According to DFT-LDA, In3AlGaAs5 (Cm) (+1% uniaxial strain along [010], other dimensions held) has a theoretical energy band gap of 0.00 eV.

According to GGA-PBEsol, WZ indium phosphide (-2% (11-20) biaxial strain) has a theoretical energy band gap of 0.71 eV. In experiments on InP (P63mc), the band gap is 1.42 eV (nanostructure, 300 K, photoluminescence).

At the GGA-PBEsol level, a nanosheet of ordered W0.5Mo0.5O3 (isotropic in-plane strain of +1%) shows a theoretical energy band gap of 1.29 eV.

According to HSE03, ordered Hf0.25Zr0.25Ti0.5S2 (Amm2) has a theoretical energy band gap of 0.79 eV.

According to RPBE, NaCuO (I4/mmm) (-2.4% biaxial strain in the (001) plane) has a theoretical energy band gap of 1.22 eV.

According to optB86b-vdW, GeSb2S4 (R-3m) (-1% (0001) biaxial strain) has a theoretical energy band gap of 0.00 eV.

According to r2SCANh, Sc3Si6N11 (P4bm) has a theoretical energy band gap of 3.57 eV.

At the GLLB-SC level, cubic PbZrO3 (Pm-3m) shows a theoretical energy band gap of 4.65 eV.

At the HSE level, cubic perovskite rubidium magnesium fluoride (Pm-3m) shows a theoretical energy band gap of 9.53 eV.

According to GGA-PBEsol, ordered AlP0.2As0.8 (Cm) (fixed Ga5PAs4 cell) has a theoretical energy band gap of 1.25 eV.

At the GW (G0W0@PBE) level, dimagnesium carbide (Mg2C) (Fm-3m) (uniaxial strain ∥ [001]: -1.2%) shows a theoretical energy band gap of 1.18 eV.

At the GGA-PBEsol level, spinel Ir2CuS4 shows a theoretical energy band gap of 0.00 eV. In the lab, Ir2CuS4 (triclinic charge-ordered low-temperature phase, P-1) shows a band gap of 0.15 eV (single crystal, infrared reflectance).

According to PBE0, ordered Sc0.75Ga0.25N (P4/mmm) has a theoretical energy band gap of 1.96 eV.

According to HSE, a nanosheet of ordered Hf0.5Zr0.5SnSe4 (uniaxial ε = -1.2% along the shortest lattice translation) (remark: doubtful: the step to a band edge, which was taken from another method's bands, may not hold here) has a theoretical energy band gap of 0.00 eV.

According to HSE06@PBE, Li2NbSbO6 (R3) (R3 order with 46% unlike pairs) has a theoretical energy band gap of 4.93 eV.

According to DFT-LDA, SnNbTe4 (P3m1) (fixed VSnTe4 cell) has a theoretical energy band gap of 0.00 eV.

At the PW91 level, dinickel phosphide (Ni2P) (P-62m) shows a theoretical energy band gap of 0.00 eV. Experiment gives it a band gap of 0 eV (metallic, no gap).

At the rSCAN level, ordered Sn0.125Si0.375Ge0.5 (Amm2) (-2% (010) biaxial strain) shows a theoretical energy band gap of 0.00 eV.

At the HSE level, rutile tin dioxide (P42/mnm) shows a theoretical energy band gap of 2.35 eV. Measurements on it find a band gap of 3.8 eV (rutile, powder, UV-vis-NIR diffuse reflectance).

According to GGA-PBEsol, NbSTe (R3m) has a theoretical energy band gap of 0.00 eV.

According to GGA-PBE, alpha-CsCl (Pm-3m) (+1.5% biaxial strain in the (110) plane) has a theoretical energy band gap of 4.90 eV. Measurements on unstrained CsCl (Pm-3m) find a band gap of 8.3 eV.

At the GGA-PBE level, ordered Sn0.25Ge0.25Si0.5O2 (P2/m) shows a theoretical energy band gap of 2.12 eV.

At the DFT-LDA level, GaPtMn (P63/mmc) (-0.8% (0001) biaxial strain) shows a theoretical energy band gap of 0.00 eV.

According to HSE, a nanosheet of ScSb3Se2Te4 (ΔL/L0 = +4.8% along the in-plane direction orthogonal to a shortest lattice vector, other dimensions clamped) has a theoretical energy band gap of 1.16 eV.